formula & space group & method & result & expt. \\
\hline
orthorhombic Al2 Ni1 Y1 & Cmcm & PBE0 & lattice constant a 4.027 Å; lattice constant b 10.299 Å; lattice constant c 6.811 Å & - \\
scheelite-type HfGeO$_4$ & - & LAK & lattice constant a 4.887 Å; lattice constant c 10.615 Å & a = 4.85, c = 10.5 Å (scheelite) \\
monoclinic Cu1 P2 & P2$_1$/c & LAK & lattice constant a 5.846 Å; lattice constant b 4.868 Å; lattice constant c 7.636 Å; cell angle β 112.22 degrees & a = 5.8, b = 4.806, c = 7.526 Å (X-ray diffraction, on the paper's own axes) \\
rhombohedral Bi1 S2 Tl1 & R$\bar{3}$m & r2SCAN0 & lattice constant a 4.103 Å; lattice constant c 22.339 Å & a = 4.1, c = 21.9 Å (x-ray diffraction) \\
B2 YRh & Pm$\bar{3}$m & HSE06+D3 & lattice constant a 3.351 Å & a = 3.41 Å (CsCl type, 298 K) \\
CdI2-type VCl$_2$ & - & rev-vdW-DF2 & lattice constant a 3.479 Å; lattice constant c 5.866 Å & a = 3.6 Å \\
rock-salt RbF & Fm-3m & LDA & lattice constant a 5.464 Å & a = 5.63 Å (NaCl structure, x-ray diffraction) \\
body-centered cubic Ba & - & BEEF-vdW & lattice constant a 4.998 Å & a = 5.03 Å (bcc) \\
Ni2TiIn & Fm-3m & r2SCAN & lattice constant a 6.076 Å & a = 6.099 Å (Cu2MnAl type) \\
tetragonal KO$_2$ & I4/mmm & r2SCAN & lattice constant a 3.896 Å; lattice constant c 6.724 Å & a = 4.034, c = 6.699 Å (α) \\
monoclinic Te1 Tl2 & C2/c & rVV10 & lattice constant a 16.130 Å; lattice constant b 9.187 Å; lattice constant c 31.873 Å; cell angle β 101.02 degrees & - \\
Co2Si & Pnma & r2SCAN0 & lattice constant a 4.870 Å; lattice constant b 3.909 Å; lattice constant c 7.039 Å & a = 4.906, b = 3.729, c = 7.09 Å (powder, Guinier X-ray diffraction, on the paper's own axes) \\